Computed values

When K₃V₅O₁₄ (P31m, No. 157) is calculated with DFT-r2SCAN, the G-modulus is 21 GPa and the elastic modulus (E) is 54 GPa.

We ran DFT-r2SCAN on Ag₂CrO₂ (P3̄m1, No. 164) and found that its cell volume per atom is 13.0 Å3/atom.

We ran r2SCAN+rVV10 on Cu₂ZnSnS₄ (I4̄2m, No. 121) and found that its cell volume per atom is 19.6 Å3/atom. In the lab, Cu2ZnSnS4 (I-4) shows a volume of 20.02 Å³/atom (293 K, diffraction).

When W₃TeSe₅ (Cmc2₁, No. 36) is calculated with r2SCAN+rVV10, the computed Eg^dir is 1.34 eV.

When the (20-21) surface of YFe3Si2 (P6/mmm) is calculated with DFT-r2SCAN, the WF is 3.75 eV.

We ran DFT-r2SCAN on the GeSb(PO₄)₃(011̄2) surface (R3̄, No. 148) and found that its surface energy γ is 0.90 J m-2.

We ran the study of a defect (r2SCAN, against HSE06's band edges) on interstitial H in BaSi3O7 (P21/c) and found that its E_f(defect) at EF = (EV + EC)/2 for the most favorable chemical potentials is 0.75 eV.

When weberite-type La₃TaO₇ (Cmcm, No. 63) is calculated with DFT-HSE06, the computed Eg^dir is 5.13 eV. Experimentally, La3TaO7 (Cmcm) has a band gap of 4.6 eV (orthorhombic weberite).

When the Rh₂InSn₂Sb(001) surface (Fmm2, No. 42) (sites: 2) is calculated with the study of adsorption in the RPA (on RPBE's orbitals and structures), the RPA energy of CO bound to a single surface atom minus that at its lowest-energy other site is -0.23 eV.

When Ca₂₄PdSn₃O₃₂ (Amm2, No. 38) is calculated with r2SCANh, the total magnetic moment per atom is 0.00 Bohr magnetons per atom.

When Ta₁₁Ru₆Hg₂ (I4/mmm, No. 139) is calculated with DFT-PBEsol, the total magnetic moment per atom is 0.00 Bohr magnetons per atom.

We ran DFT-r2SCAN on KMnS₂ (I4̄2d, No. 122) and found that its ρ is 2.75 g/cc, its energy above the lowest-energy combination of other phases is 77 meV atom⁻¹ and its cohesive energy per atom is 3.60 eV per atom.